Calculated properties

In the lab, TiO2 (Pbcn) shows an optical gap of 3.18 eV (nanostructure, roughly, taken as an indirect gap, at an unstated temperature, by EELS and diffuse reflectance, on a nanocrystalline powder). With PBE0, we obtain for Rh at the Ti position in columbite TiO2 (1 in every 8 substituted) a calculated widest DOS gap near the Fermi level E_F of 2.450 eV, a calculated occupied-unoccupied gap of 2.450 eV, a total spin magnetic moment of the cell of 1 μ_B and a max. atomic spin moment m_s of 0.606 μ_B. Experiment gives undoped CdSiP2 (I-42d) a band gap of 2.2 eV. With MVS, we obtain for W at the Cd position in CdSiP2 chalcopyrite (1 in every 8 substituted) a calculated widest DOS gap near the Fermi level E_F of 0.665 eV and a calculated occupied-unoccupied gap of 0.656 eV.